LuVO3 (Pm-3m), on the lattice of PrVO3 by SCAN -> DOS within ~0.2 eV of E_F 0.596 states/eV per atom
NbCoPb (F-43m), +3% biaxial strain in the (110) plane by GGA-PBE -> frequency of the lowest Γ-point optical mode (negative values denote imaginary frequencies) 148.7 cm⁻¹
Li3CuCr2F12 (P-3) by PBE+U -> E_f -2.79 eV/atom
orthorhombic tungsten phosphide, +2.25% (001) biaxial strain, out-of-plane dimension fixed by GGA-PBE -> mean NN distance 2.495 Å, minimum first-shell distance around P 2.495 Å, maximum distance from P to its first-shell neighbors 2.921 Å
tetragonal AgZn (P4/mmm) by GGA-PBE -> average volume per atom 16.1 A^3/atom; vs measured: AgZn (Pm-3m): volume = 15.72 Å³/atom (diffraction)
monoclinic ordered PbS0.5Se0.25Te0.25 (P2/m) by GGA-PBE -> minimum first-shell distance around Pb 2.998 Å, maximum distance from Pb to its first-shell neighbors 3.208 Å
monoclinic ordered K3Ta0.5Nb0.5O8 (C2), -1% (001) biaxial strain by HSE06@PBE -> theoretical E_g (direct) 5.342 eV
2H-gallium(II) sulfide, +3% (0001) biaxial strain by PBE+D3 (remark: without LO-TO splitting) -> highest optical phonon frequency at Γ 344 cm⁻¹; vs measured: unstrained GaS (β, P63/mmc): highest zone-centre phonon = 357.6 cm⁻¹ (298 K, A1g mode, Raman)
trigonal Al3P2As (P3m1) by PET-OMAD-S (machine-learned potential) -> polycrystalline shear modulus in the Voigt-Reuss-Hill approximation 40.45 GPa, Hill-averaged Young's modulus 103.4 GPa, elastic stiffness c11 140.6 GPa, elastic stiffness c12 51.65 GPa, elastic stiffness c13 41.97 GPa, elastic stiffness c33 148.6 GPa
orthorhombic Sn2InNbO6 (Amm2) by AM05 -> hole effective mass m_h* harmonically averaged over directions 0.648 mₑ
hexagonal LiZn7 (P-6m2) by DFT-LDA -> DOS within ~0.2 eV of E_F 0.210 states/eV per atom
trigonal ordered RuSe1.5Te0.5 (P3m1) by GGA-PBE -> DOS within ~0.2 eV of E_F 0.779 states/eV per atom